DFT results

Q: What does DFT-r2SCAN give for hexagonal intermetallic MoCo$_{7}$ (P$\bar{6}$m2) (remark: doubtful)?
A: The v$_{t}$ (polycrystal) is 2.976 km/s and the elastic-constant Debye temperature T$_{D}$ is 444.4 K.

Q: What does SOGGA give for rhombohedral Sn$_{7}$Si$_{2}$C (R3m)?
A: The computed E$_{gap}$ is 0.0 eV.

Task: estimate the HSE06+D3(BJ) result for triclinic C$_{6}$H$_{22}$Br$_{4}$N$_{2}$Sn (P$\bar{1}$) (remark: doubtful: it includes the strain energy of another functional's geometry).
Answer: heat of formation -0.4 eV per atom

Q: What does PET-MAD-S 1.6 (machine-learned potential) give for orthorhombic intermetallic FeGa$_{2}$ (Fddd)?
A: The atomic volume is 13 Å3/atom.

Q: What does DFT-r2SCAN give for monoclinic intermetallic CoPt$_{3}$Ni$_{4}$ (C2/m)?
A: The lattice constant a is 16.77 angstrom, the b lattice parameter is 2.663 angstrom, the lattice parameter c is 4.587 angstrom, the volumetric mass density is 14.31 g/cm^3, the mean NN distance is 2.545 angstrom and the lattice angle β of the conventional cell is 95.16 degrees.

Task: estimate the DFT-r2SCAN result for MoIr (Pmma).
Answer: reflectance at 589 nm 62.51 % and real refractive index (193 nm) 1.094

Task: estimate the rev-vdW-DF2 result for SnV2S5Te (P3m1) (+1.5% biaxial strain in the (0001) plane, other dimensions held).
Answer: electronic DOS in a window of about ±0.2 eV centered on the Fermi energy 0.513 states/eV per atom, spin polarization P close to the Fermi level -55.79 %, maximum local spin moment 0.720 μB, strain energy 5.086 meV/atom and mean biaxial stress (tension positive) 2.735 GPa

Task: estimate the DFT-PBEsol result for cubic SrVO3 (Pm-3m) (remark: doubtful).
Answer: net magnetization 0.1 μB/atom

Q: What does HSE06+D3 give for orthorhombic C$_{3}$H$_{20}$N$_{4}$S$_{10}$ (Fmm2)?
A: The lattice constant a is 8.131 angstrom, the b lattice parameter is 20.11 angstrom, the lattice parameter c is 12.59 angstrom, the volumetric mass density is 1.397 g/cm^3 and the mean NN distance is 1.274 angstrom.

Q: What does DFT-r2SCAN give for monoclinic intermetallic Mn$_{2}$Ir (C2/m)?
A: The electronic DOS in a window of about ±0.2 eV centered on the Fermi energy is 0.961 states/eV per atom.

Task: estimate the SCC-DFTB (tight binding) result for body-centered cubic Ag (+1.2% [001] uniaxial strain).
Answer: atomic volume 19 Å3/atom
When unstrained Ag (Fm-3m) is measured, the volume is 17.05 Å³/atom (293 K, diffraction).

Q: What does DFT-r2SCAN give for monoclinic barium silver iridium fluoride BaAg$_{2}$IrF$_{8}$ (P2/m) (+3% equibiaxial strain in (100))?
A: The distance from F to its farthest first-shell neighbor is 2.984 angstrom and the (100) out-of-plane strain is -2.715 %.